Simulation summary

- CsBrF6 (R-3m), +1.5% (11-20) biaxial strain: SG4 calculated smallest direct gap 4.011 eV
- BN (Fmm2), P = 2 GPa: non-SCC DFTB+LJ (tight binding) calculated smallest direct gap 3.833 eV [expt.: BN (hexagonal (h-BN), P63/mmc): smallest direct gap 6.4 eV (film, 300 K, photocurrent spectroscopy)]